## Sr3ZrMoO7 (I4mm)
MACE-MPA-0 (machine-learned potential) results
remark: without LO-TO splitting
highest optical phonon frequency at Γ: 638 1/cm

## GeBi2Te4 (I-4m2)
DFT-PBEsol results
ΔHf: -0.05 eV/atom
measured: GeBi2Te4 (R-3m): formation enthalpy = -149.8 kJ/mol (298 K, EMF)

## ZnMnTe2 (Pmmm), +2.25% biaxial strain in the (010) plane
DFT-PBE results
net magnetic moment μ: 0.00 Bohr magnetons per atom

## tetragonal NbHfPb₂O₆ (#123), at a pressure of 9 GPa
DFT-PBE results
V/N: 13.3 Å3/atom

## monoclinic Sn₈Cu₅Au₃ (#6), under uniaxial strain of +3% in the [001] direction, other dimensions fixed
DFT-PBEsol results
DOS within ~0.4 eV of EF: 0.337 states/eV per atom
total energy per atom referenced to zero strain: 9.024 meV atom⁻¹
σ_uniaxial (tensile > 0): 4.515 GPa

## defect chalcopyrite CdGa2Te4 (I-4)
mBJ results
calculated bandgap: 1.79 eV

## orthorhombic Mo₃Ag (#65)
DFT-r2SCAN results
calculated bandgap: 0.00 eV

## cubic Zn₄Mn (#229), under uniaxial strain of +2% in the [001] direction, other dimensions fixed
DFT-PBEsol results
remark: not the ground state
max. atomic spin moment ms: 2.830 Bohr magnetons
total energy per atom referenced to zero strain: 1.214 meV atom⁻¹
σ_uniaxial (tensile > 0): 1.185 GPa

## monoclinic Al₃InO₆ (#12)
DFT-PBEsol results
remark: doubtful
length of lattice vector a: 10.72 Å
unit cell dimension c: 6.623 Å
lattice angle β of the conventional cell: 108.0 degrees

## monoclinic NiPtGeSi (#6)
DFT-PBE results
length of lattice vector a: 5.480 Å
b lattice parameter: 3.551 Å
unit cell dimension c: 5.999 Å
mass per unit volume: 10.09 g/cm3
average nearest-neighbor distance: 2.385 Å
lattice angle β of the conventional cell: 90.23 degrees

## trigonal CoRh (#156), P3m1 ordering, 12% unlike pairs
DFT-PBEsol results
ΔHf: 0.08 eV/atom

## Fe₂SbPSe₆, 2D form, biaxial in-plane strain ε = +1.5%
revPBE results
DOS within ~0.2 eV of EF: 0.783 states/eV per atom
spin polarization around the Fermi energy: -78.48 %
max. atomic spin moment ms: 0.809 Bohr magnetons

## Na2BaMgPNO8 (P3), +3.6% uniaxial strain along [11-20], other dimensions held
rev-vdW-DF2 results
effective mass of electrons: 0.56 mₑ

## NaSn2As2 (R-3m)
DFT (LDA) results
V/N: 24.9 Å3/atom
measured: volume = 25.55 Å³/atom (diffraction)

## SnHfS₂Se₂, 2D form, in-plane uniaxial ε = -3%, ⊥ shortest lattice translation
DFT-r2SCAN results
remark: doubtful
electron work function: 6.14 eV

## hexagonal Co₆HfGe₃Si₃ (#187), +0.75% [112̄0] uniaxial strain
DFT-PBEsol results
DOS within ~0.4 eV of EF: 0.676 states/eV per atom
total energy per atom referenced to zero strain: 0.605 meV atom⁻¹
σ_uniaxial (tensile > 0): 2.256 GPa